Computed values

Calculations on Hf substituting for Ta in TaW6Mo (P4/mmm) (1 in 4) with HSE06 (remark: doubtful: it includes the strain energy of another functional's geometry) yield a substitution energy E_sub of 0.66 eV.

With PBEsol, we obtain for a neutral Zr vacancy (site 2 of 2) in Zr2TiMoC4 (R3m) (32-atom cell) a D(E) averaged from about 0.4 eV below to about 0.4 eV above EF of 0.356 states/eV per atom.

Calculations on Ti3Nb2CN4 (I4mm) with r2SCAN yield a lattice parameter along the a axis of 3.064 Å and a c-axis lattice parameter of 21.61 Å.

With HSE06, we obtain for Ba4AsSe2Cl (P2/m) a theoretical max. energy gap near EF of 1.161 eV and a theoretical energy separation between the highest filled and lowest empty states of 1.161 eV.

With HSE12s, we obtain for the (100) face of Sr2MnO3F (P4/nmm) (3.8 Å thick film) (remark: not the ground state) a theoretical band gap of 2.38 eV.

With HSE06, we obtain for a neutral Nb-on-Ta antisite (site 1 of 2) in HfTa2Nb5N8 (P1) (32-atom cell) a D(E) averaged from about 0.4 eV below to about 0.4 eV above EF of 0.209 states/eV per atom.

With LDA, we obtain for the (11-20) surface of B2PSb (R3m) (3.5 Å film) a theoretical Eg (direct) of 1.276 eV.

With MS-B86bl, we obtain for a neutral ruthenium monovacancy (site 4 of 4) in TaNbRu4Rh2 (Pmm2) (32-site supercell) a D(E) averaged from about 0.4 eV below to about 0.4 eV above EF of 0.924 states/eV per atom.

With PBEsol, we obtain for the (111) face of Mg3Ga (Pm-3m) (7.5 Å thick film) an electron work function of 3.92 eV.

With r²SCAN+SOC, we obtain for iridium (Ir) (P6_3/mmc) a mean atomic volume of 14.3 Å³ per atom. Experiment gives Ir (Fm-3m) a volume of 14.15 Å³/atom (diffraction).

With r²SCAN+rVV10, we obtain for tungsten disulfide (WS2) (Pmn2_1) (remark: doubtful: it includes the strain energy of another functional's geometry) a ΔEf of -0.80 eV atom⁻¹. Measurements on WS2 (C7, P63/mmc) find a formation enthalpy of -259.4 kJ/mol, or -0.8962 eV/atom (298.15 K).

Calculations on aluminum incorporated on the zinc sublattice (site 2 of 3) in Zn3S2Se (P2_1) (sublattice concentration 1/12) with r²SCAN+rVV10 yield a theoretical max. energy gap near EF of 2.475 eV and a theoretical energy separation between the highest filled and lowest empty states of 0.000 eV.

Calculations on BaScAs (P4/nmm) with PBEsol yield a D(E) averaged from about 0.2 eV below to about 0.2 eV above EF of 1.050 states/eV per atom, a modulus of rigidity (Hill average) of 13.47 GPa, a polycrystalline Young's modulus (Hill) of 33.99 GPa, a C11 of 72.06 GPa, a C12 of 19.90 GPa and a C13 of 11.82 GPa.

Calculations on ZrIrAs (Imm2) with r²SCAN+rVV10 yield a D(E) averaged from about 0.2 eV below to about 0.2 eV above EF of 0.341 states/eV per atom.

With EAM (force field), we obtain for the (111) face of WFe3 (Pm-3m) (6.2 Å thick film) a surface energy per unit area of 1.86 J m-2.

Calculations on ZrIrCoZn (F-43m) with MACE-MPA-0 (machine-learned potential) yield a minimum optical phonon frequency ω_min at the Γ point (imaginary modes negative) of 161.6 1/cm.

Calculations on a neutral oxygen monovacancy (3-fold site) in La2ScPdO6 (C2/m) (pure-element reservoirs, 30-atom supercell) with PBEsol yield an E_form of 2.42 eV.

With PBEsol, we obtain for a neutral niobium monovacancy (next to 4 Cr and 4 Nb) in Nb3Cr (Fm-3m) (32-site supercell) a D(E) averaged from about 0.4 eV below to about 0.4 eV above EF of 1.185 states/eV per atom.

Calculations on the (010) surface of MoPAs (Cmc21) (11.5 Å film) with LDA yield a D(E) averaged from about 0.2 eV below to about 0.2 eV above EF of 0.348 states/eV per atom.

Calculations on Y2Pd2In (P4/mbm) with HSE06 yield a D(E) averaged from about 0.4 eV below to about 0.4 eV above EF of 0.434 states/eV per atom.

Calculations on cobalt incorporated on the germanium sublattice in alpha-PbO2-type germanium dioxide (sublattice concentration 1/8) with LAK (remark: doubtful: it includes the strain energy of another functional's geometry) yield a substitution energy E_sub of 2.78 eV.

With HISS, we obtain for the (11-20) face of La2Pt3NiIn2 (P3m1) (11.4 Å thick film) (remark: doubtful: it includes the strain energy of another functional's geometry) a surface energy per unit area of 1.19 J m-2.

Calculations on substitutional arsenic in alpha-cobalt (P6_3/mmc) (sublattice concentration 1/36) with r²SCAN+rVV10 yield a D(E) averaged from about 0.4 eV below to about 0.4 eV above EF of 0.809 states/eV per atom, a spin polarization near the Fermi level of -65.36 % and a largest single-site spin moment (m_max) of 1.857 Bohr magnetons.

Calculations on the (100) face of Ca2GeP2 (Cmc2_1) (7.6 Å thick film) with WC yield an ionisation energy of 2.90 eV.

With r²SCAN+SOC, we obtain for germanium incorporated on the molybdenum sublattice in molybdenum mononitride (MoN) (P3m1) (sublattice concentration 1/18) a substitution energy E_sub of 2.50 eV.

Calculations on Bi substituting for Si (next to 1 Co, 7 Sc and 1 Si) in Sc2CoSi2 (C2/m) (8.33% Bi) with r2SCAN yield a D(E) averaged from about 0.4 eV below to about 0.4 eV above EF of 0.628 states/eV per atom.

Calculations on Pd14BiPbAs4 (Cmmm) with PBEsol yield a mean atomic volume of 16.5 Å³ per atom.

Calculations on silver incorporated on the palladium sublattice in PdAl2 (Pnma) (sublattice concentration 1/8) with optB88-vdW yield a D(E) averaged from about 0.4 eV below to about 0.4 eV above EF of 0.246 states/eV per atom.

With SevenNet-l3i5 (machine-learned potential), we obtain for a neutral Ge-on-Ni antisite in Hf4NiGe (I422) (24-atom cell, from the pure elements) an E_form of -1.21 eV.

Calculations on a (100)-oriented film of AuAg4In (roughly 13 angstroms thick, using the ordered phase's crystallographic axes) with PBEsol yield a theoretical band gap of 0.00 eV.

With TM, we obtain for lithium incorporated on the aluminum sublattice in B2 rhodium aluminide (sublattice concentration 1/16) a D(E) averaged from about 0.4 eV below to about 0.4 eV above EF of 0.191 states/eV per atom.

With LAK, we obtain for a neutral tungsten monovacancy (next to 4 Ta, 1 V and 9 W) in TaVW4 (P4/mmm) (24-site supercell) a D(E) averaged from about 0.4 eV below to about 0.4 eV above EF of 0.610 states/eV per atom.